DFT results

Formula & Symmetry & Case & Method & Remark & Result & experiment \\
\hline
tetragonal GaAlN₂ & P4/mmm & under uniaxial strain of +0.75% in the [110] direction & PBEsol & - & theoretical smallest direct gap 2.100 eV & - \\
trigonal WGeC₂ & P3m1 & - & PBEsol & - & resistivity times mean free path, ρλ (mean over directions) 18.97 10⁻¹⁶ Ω m²; resistivity times mean free path, ρλ (in the basal plane) 18.13 10⁻¹⁶ Ω m²; resistivity times mean free path, ρλ (along c) 20.92 10⁻¹⁶ Ω m²; Poisson's ratio (Hill average) 0.300; longitudinal speed of sound in a polycrystal 5.954 km/s; transverse speed of sound in a polycrystal 3.184 km/s & - \\
B2 TiRu & Pm3̄m & - & PBEsol & - & lattice constant a 3.046 Å; density 8.749 g/cm³; mean distance to the nearest neighbour 2.638 Å; shortest distance from Ti to its first shell of neighbours 2.638 Å; longest distance from Ti to its first shell of neighbours 2.638 Å & a = 3.06 Å (CsCl type) \\
hexagonal diamond Si & - & at p = 2 GPa & PBEsol & - & theoretical band gap 0.3 eV & Si (4-layer polytype, P63/mmc) at ambient pressure: band gap 1.2 eV (optical transmission) \\
trigonal SrGaGeH & P3m1 & +1% isotropic strain within the (0001) plane & WC & - & energy relative to the unstrained cell 1.540 meV/atom; mean in-plane stress, positive in tension 1.523 GPa & - \\
BN & F-43m & - & GFN1-xTB (tight binding) & without LO-TO splitting & top optical phonon 1007 cm⁻¹ & highest zone-centre phonon 1056 cm⁻¹ (zinc blende (cubic), Raman scattering) \\
hcp Ru & P6₃/mmc & at p = 6 GPa & PET-OMAD-S (machine-learned potential) & without LO-TO splitting & top optical phonon 266 cm⁻¹ & - \\
hexagonal close-packed Re & - & +3% (101̄0) biaxial strain, out-of-plane dimension fixed & PBE & - & density of states within about 0.2 eV of the Fermi level 0.866 states/eV per atom; energy relative to the unstrained cell 66.44 meV/atom; mean in-plane stress, positive in tension 22.15 GPa & - \\